Calculations on Mg2AgRh (Fm-3m) with LDA yield a formation energy per atom of -0.37 eV atom⁻¹.
Calculations on MgAu (P4/nmm) (on the lattice of TiAu) with r2SCAN yield a density of electronic states g(E) within roughly 0.2 eV on either side of the Fermi level of 0.297 states/eV per atom, an avg. Fermi velocity vF of 10.03 10⁵ m/s, an unscreened plasma energy averaged over polarisation directions of 8.047 eV, an ab-plane unscreened plasma frequency of 8.291 eV, a c-axis Drude plasma frequency of 7.535 eV and a ρ × λ (directional average) of 9.192 10⁻¹⁶ Ω m².
Calculations on hcp Zn (P63/mmc) (at 4 GPa) with PBEsol yield a compression modulus of 103 GPa. When Zn (P63/mmc) at ambient pressure is measured, the bulk modulus is 58 GPa.
Calculations on L12 ScAl₃ with PBEsol yield a Poisson's ratio νH in the Hill approximation of 0.178, a longitudinal wave speed cL in a polycrystal of 7.891 km s⁻¹, a polycrystalline transverse sound velocity of 4.939 km s⁻¹ and a Debye temperature from elastic constants of 631.1 K. Experiment gives ScAl3 (Pm-3m) a Poisson's ratio of 0.22 (L1_2, 298 K).
Calculations on rock-salt TiN with PET-OMAD-S (machine-learned potential) yield an average volume per atom of 9.3 Å³ per atom. When TiN (Fm-3m) is measured, the volume is 9.49 Å³/atom (diffraction).
With HSE06, we obtain for bromargyrite (AgBr) (at 4 GPa) a computed Eg (direct) of 4.065 eV. As measured, AgBr (phase not stated) at ambient pressure has a smallest direct gap of 4.44 eV (4.2 K, exciton peak plus binding energy, optical absorption).
With PBEsol, we obtain for Ti₂CGe MAX phase (+3% biaxial strain in the (0001) plane) an e-ph resistivity at 300 K (I ∥ ab) of 17.42 μΩ-cm, a 300 K lattice-scattering resistivity along c of 24.86 μΩ-cm, a λ of 0.362 and an electron mean free path at 300 K of 7.217 nm. When unstrained Ti2CGe (211 MAX phase, P63/mmc) is measured, the resistivity is 30 μΩ cm (300 K).
Calculations on rhombohedral ordered Sc₀.₅In₀.₅N (R3m) (+0.75% uniaxial strain along [11-20]) with PBEsol yield an a of 3.480 Å, a c-axis length of 16.82 Å, a theoretical density of 5.274 g/cm3, an average nearest-neighbor distance ⟨dNN⟩ of 2.101 Å, a shortest bond length from Sc to its first coordination sphere of 2.075 Å and a maximum first-shell Sc–neighbour separation r_max of 2.106 Å.
Calculations on tetragonal ordered Mg₀.₅Zn₀.₅O (P4/mmm) with r2SCAN yield a direction-averaged hole mass mh (harmonic mean) of 0.765 m₀.
With r2SCAN, we obtain for B1 ZrN (at 4 GPa) a bulk resistivity at room temperature of 13.6 μΩ-cm. In experiments on ZrN (fcc, Fm-3m) at ambient pressure, the resistivity is 21 μΩ cm.
With PBEsol, we obtain for zinc-blende CuBr (remark: without LO-TO splitting) a maximum zone-center phonon frequency (no LO-TO splitting) of 145 cm^-1. Experiment gives it a highest zone-centre phonon of 135 cm⁻¹ (77 K, inelastic neutron scattering).
With PET-OMat-S (machine-learned potential), we obtain for delafossite CuAlO2 (R-3m) a polycrystalline shear modulus in the Voigt-Reuss-Hill approximation of 74.34 GPa, a Young's modulus E in the Hill approximation of 194.0 GPa, a c11 of 279.0 GPa, a c12 of 70.86 GPa, a c13 of 81.66 GPa and a c33 of 526.9 GPa.
With SCAN, we obtain for BaTiF6 (R-3m) (on the lattice of BaGeF6) a computed Eg of 5.07 eV.
Calculations on tetragonal ordered KBr₀.₅Cl₀.₅ (P4/mmm) with PBEsol yield a computed Eg of 4.64 eV.
Calculations on Ru3Cu (P-6m2) with PBEsol yield a density of electronic states g(E) within roughly 0.2 eV on either side of the Fermi level of 0.725 states/eV per atom, an avg. Fermi velocity vF of 5.095 10⁵ m/s, a polycrystalline shear modulus in the Voigt-Reuss-Hill approximation of 136.2 GPa, a Young's modulus E in the Hill approximation of 351.1 GPa, a c11 of 519.9 GPa and a c12 of 179.1 GPa.
With PBEsol, we obtain for InAl2P3 (I-4m2) a formation energy per atom of -0.44 eV atom⁻¹.
With rVV10, we obtain for trigonal TaNbGe (P3m1) a density of electronic states g(E) within roughly 0.2 eV on either side of the Fermi level of 0.554 states/eV per atom and an avg. Fermi velocity vF of 3.823 10⁵ m/s.
With PET-OMAD-S (machine-learned potential), we obtain for SrCd2As2 (P-3m1) (remark: without LO-TO splitting) a maximum zone-center phonon frequency (no LO-TO splitting) of 167 cm^-1.
With r2SCAN, we obtain for TaNb2 (I4/mmm) a compression modulus of 185 GPa.
Calculations on trigonal SrMg₂Sb₂ (P3̄m1) with PBEsol yield an a of 4.702 Å, a c-axis length of 7.758 Å, a theoretical density of 4.246 g/cm3, an average nearest-neighbor distance ⟨dNN⟩ of 2.962 Å, a shortest bond length from Sr to its first coordination sphere of 3.354 Å and a maximum first-shell Sr–neighbour separation r_max of 3.354 Å. Experimentally, it has a = 4.7, c = 7.83 Å (diffraction) and a density of 4.2 g/cm³ (Al2CaSi2 type, X-ray density).
Calculations on AuPd2In (P-3m1) (on the lattice of AuAg2In) with PBEsol yield a density of electronic states g(E) within roughly 0.2 eV on either side of the Fermi level of 0.519 states/eV per atom, an avg. Fermi velocity vF of 5.704 10⁵ m/s, a polycrystalline shear modulus in the Voigt-Reuss-Hill approximation of 23.31 GPa, a Young's modulus E in the Hill approximation of 64.03 GPa, a c11 of 111.1 GPa and a c12 of 73.43 GPa.
With r2SCAN, we obtain for hexagonal close-packed La an average volume per atom of 37.9 Å³ per atom. Measurements on La (Fm-3m) find a volume of 37.03 Å³/atom (diffraction).
Calculations on wurtzite ZnTe (P6₃mc) (-2.4% biaxial strain in the (0001) plane) with HSE06@PBE yield a computed Eg (direct) of 2.245 eV. In the lab, ZnTe (P63mc) shows a band gap of 2.3 eV (nanostructure, micro-photoluminescence of single nanowires at room temperature).
Calculations on trigonal Ti₄V₂CN (P3̄m1) with SevenNet-0 (machine-learned potential) (remark: without LO-TO splitting) yield a maximum zone-center phonon frequency (no LO-TO splitting) of 590 cm^-1.